Computed values

SnGe3C2 in P3m1 by r2SCAN => lattice constant a 3.610 Å, lattice constant c 9.030 Å, density 5.877 g/cm³, mean distance to the nearest neighbour 2.050 Å, shortest distance from Sn to its first shell of neighbours 2.215 Å, longest distance from Sn to its first shell of neighbours 2.215 Å
Ta$_{3}$ZrW$_{2}$ in P4/mmm, +1% uniaxial deformation along [001] by r2SCAN => lattice constant a 3.247 Å, lattice constant c 10.29 Å, density 15.34 g/cm³, mean distance to the nearest neighbour 2.809 Å, shortest distance from Ta to its first shell of neighbours 2.749 Å, longest distance from Ta to its first shell of neighbours 3.247 Å
La$_{2}$AuAg$_{3}$ in Pmm2 by r2SCAN => lattice constant a 3.758 Å, lattice constant b 4.778 Å, lattice constant c 8.249 Å, density 8.950 g/cm³, mean distance to the nearest neighbour 2.922 Å, mean distance from Ag to its 3 nearest neighbours 2.748 Å
Pb$_{2}$SnS$_{2}$Te in P$\bar{3}$m1 by r2SCAN => lattice constant a 4.319 Å, lattice constant c 10.56 Å, density 7.055 g/cm³, mean distance to the nearest neighbour 3.012 Å, shortest distance from Sn to its first shell of neighbours 2.950 Å, longest distance from Sn to its first shell of neighbours 2.950 Å
α-Zn$_{2}$V$_{2}$O$_{7}$ in C2/c by r2SCAN => lattice constant a 7.470 Å, lattice constant b 8.262 Å, lattice constant c 10.10 Å, density 3.950 g/cm³, mean distance to the nearest neighbour 1.741 Å, β of the conventional cell 111.6 °; vs measured: a = 7.434, b = 8.325, c = 10.095 Å (powder X-ray diffraction, on the paper's own axes)
MgSiO$_{3}$ in C2/m, (001) plane strained biaxially by +1.6% by r2SCAN => lattice constant a 12.70 Å, lattice constant b 2.938 Å, lattice constant c 5.562 Å, density 3.268 g/cm³, mean distance to the nearest neighbour 1.702 Å, shortest distance from O to its first shell of neighbours 1.593 Å; vs measured: unstrained MgSiO3 (phase not stated): density = 3.18 g/cm³
In$_{2}$Te in R$\bar{3}$m, under an applied pressure of 6 GPa by r2SCAN => lattice constant a 4.049 Å, lattice constant c 34.13 Å, density 7.347 g/cm³, mean distance to the nearest neighbour 2.998 Å, shortest distance from In to its first shell of neighbours 2.980 Å, longest distance from In to its first shell of neighbours 3.038 Å; vs measured: In2Te (phase not stated) at ambient pressure: density = 6.47 g/cm³
CuAgZnSnS$_{4}$ in I$\bar{4}$ by r2SCAN => lattice constant a 5.504 Å, lattice constant c 11.26 Å, density 4.713 g/cm³, mean distance to the nearest neighbour 2.349 Å
Ta4Rh in I4/m by r2SCAN => lattice constant a 7.176 Å, lattice constant c 3.315 Å, density 16.08 g/cm³, mean distance to the nearest neighbour 2.799 Å
CsAcTeSe in R3m, -0.5% uniaxial strain along [11-20] by r2SCAN => lattice constant a 4.736 Å, lattice constant c 26.46 Å, density 5.508 g/cm³, mean distance to the nearest neighbour 3.348 Å, shortest distance from Te to its first shell of neighbours 3.344 Å, longest distance from Te to its first shell of neighbours 3.347 Å
TaCu$_{2}$In in Fm$\bar{3}$m by r2SCAN => lattice constant a 6.249 Å, density 11.51 g/cm³, mean distance to the nearest neighbour 2.706 Å, shortest distance from Cu to its first shell of neighbours 2.706 Å, longest distance from Cu to its first shell of neighbours 2.706 Å
CdHg$_{4}$S$_{2}$Se$_{3}$ in Imm2 by r2SCAN => lattice constant a 4.301 Å, lattice constant b 4.301 Å, lattice constant c 30.23 Å, density 7.219 g/cm³, mean distance to the nearest neighbour 2.618 Å
MgCuAl in Imma, under an applied pressure of 15 GPa by r2SCAN => lattice constant a 4.906 Å, lattice constant b 4.984 Å, lattice constant c 6.731 Å, density 4.635 g/cm³, mean distance to the nearest neighbour 2.542 Å, shortest distance from Al to its first shell of neighbours 2.427 Å
Cd2Zn2SSe3 in P3m1 by r2SCAN => lattice constant a 4.111 Å, lattice constant c 13.59 Å, density 5.214 g/cm³, mean distance to the nearest neighbour 2.478 Å
full-Heusler TiRu$_{2}$Ge by r2SCAN => lattice constant a 6.046 Å, density 9.699 g/cm³, mean distance to the nearest neighbour 2.618 Å; vs measured: a = 6.034 Å (polycrystal, 300 K, powder X-ray diffraction)
Pt$_{7}$Pd in Fm$\bar{3}$m by r2SCAN => lattice constant a 7.869 Å, density 20.07 g/cm³, mean distance to the nearest neighbour 2.782 Å
FeSi in Pm$\bar{3}$m, under an applied pressure of 9 GPa by r2SCAN => lattice constant a 2.700 Å, density 7.078 g/cm³, mean distance to the nearest neighbour 2.339 Å, shortest distance from Fe to its first shell of neighbours 2.339 Å, longest distance from Fe to its first shell of neighbours 2.339 Å, change in volume -3.058 %; vs measured: FeSi (P213) at ambient pressure: density = 6.17 g/cm³; FeSi (Pm-3m): a = 2.77 Å (film, X-ray diffraction)
Ga$_{2}$Al$_{2}$PAs$_{3}$ in Fmm2, (001) plane strained biaxially by +0.75% by r2SCAN => lattice constant a 8.011 Å, lattice constant b 8.011 Å, lattice constant c 11.15 Å, density 4.168 g/cm³, mean distance to the nearest neighbour 2.413 Å, shortest distance from P to its first shell of neighbours 2.386 Å
NaH2N in P-421m, -1% biaxial strain in the (001) plane by HSE06+D3 => lattice constant a 4.266 Å, density 1.709 g/cm³, mean distance to the nearest neighbour 1.374 Å, shortest distance from N to its first shell of neighbours 1.024 Å, longest distance from N to its first shell of neighbours 1.024 Å, strain normal to the (001) plane 1.181 %; vs measured: unstrained NaH2N (Fddd): density = 1.39 g/cm³ (298 K)
HgSnSe in Cmme, (001) plane strained biaxially by +1% by r²SCAN+rVV10 => lattice constant a 5.970 Å, lattice constant b 6.067 Å, lattice constant c 8.930 Å, density 8.179 g/cm³, mean distance to the nearest neighbour 2.833 Å, shortest distance from Hg to its first shell of neighbours 2.985 Å
Zr$_{3}$S$_{4}$Te$_{2}$ in P$\bar{3}$m1, (0001) plane strained biaxially by -1% by r²SCAN+rVV10 => lattice constant a 3.730 Å, lattice constant c 18.75 Å, density 4.830 g/cm³, mean distance to the nearest neighbour 2.632 Å, shortest distance from Te to its first shell of neighbours 2.900 Å, longest distance from Te to its first shell of neighbours 2.900 Å
SrBiBO$_{4}$ in C2/m by r2SCAN (remark: doubtful: two programs disagree under PBEsol) => lattice constant a 12.81 Å
BaZnIn in C2/m by PBEsol => lattice constant a 11.40 Å, lattice constant b 4.984 Å, lattice constant c 8.020 Å, density 6.347 g/cm³, mean distance to the nearest neighbour 2.968 Å, β of the conventional cell 133.2 °
TaNi$_{5}$ in Cmmm by r2SCAN => lattice constant a 3.596 Å, lattice constant b 10.60 Å, lattice constant c 3.615 Å, density 11.43 g/cm³, mean distance to the nearest neighbour 2.492 Å, shortest distance from Ta to its first shell of neighbours 2.524 Å
Cs4Li4PoTe3 in I4mm by r2SCAN => lattice constant a 7.207 Å, lattice constant c 16.73 Å, density 4.400 g/cm³, mean distance to the nearest neighbour 3.219 Å
MgGa$_{2}$HfO$_{6}$ in R3 by r2SCAN => lattice constant a 5.135 Å, lattice constant c 13.78 Å, density 6.941 g/cm³, mean distance to the nearest neighbour 1.948 Å, shortest distance from Hf to its first shell of neighbours 2.029 Å, longest distance from Hf to its first shell of neighbours 2.155 Å
Ge$_{5}$Si in I$\bar{4}$m2 by r2SCAN => lattice constant a 3.982 Å, lattice constant c 16.89 Å, density 4.854 g/cm³, mean distance to the nearest neighbour 2.431 Å
Sn$_{3}$Si$_{4}$Ge$_{7}$ in R3m by r2SCAN => lattice constant a 4.096 Å, lattice constant c 70.49 Å, density 4.753 g/cm³, mean distance to the nearest neighbour 2.459 Å
Sr2AlO3H in I4mm, at 12 GPa by r2SCAN => lattice constant a 3.661 Å, lattice constant c 12.30 Å, density 5.061 g/cm³, mean distance to the nearest neighbour 2.057 Å, shortest distance from H to its first shell of neighbours 2.184 Å, longest distance from H to its first shell of neighbours 2.676 Å
Li3MoO3F3 in R3 by HSE06 => lattice constant a 5.061 Å, lattice constant c 13.94 Å, density 3.572 g/cm³, mean distance to the nearest neighbour 1.882 Å
MgCdSeTe in R3m by r2SCAN => lattice constant a 4.429 Å, lattice constant c 21.75 Å, density 4.627 g/cm³, mean distance to the nearest neighbour 2.685 Å, mean distance from Mg to its 4 nearest neighbours 2.685 Å
ZrNb$_{3}$O$_{6}$ in R$\bar{3}$ by r2SCAN => lattice constant a 8.179 Å, lattice constant c 14.56 Å, density 5.504 g/cm³, mean distance to the nearest neighbour 2.052 Å, mean distance from Nb to its 5 nearest neighbours 2.137 Å